Computed values

Within DFT-r2SCAN, rhombohedral CaF₆Rh in R-3, No. 148 is found to have a lowest optical phonon frequency at Γ (imaginary shown as negative) of 106.3 cm-1.
In the lab, unstrained Sb2O3 (Pccn) shows a highest zone-centre phonon of 683 cm⁻¹ (by Raman scattering). Within PET-OMat-S+D3(BJ) (machine-learned potential), Sb2O3 in P21/c (-3.6% biaxial strain in the (010) plane) (remark: without LO-TO splitting) is found to have a highest optical phonon frequency at Γ of 625 cm-1.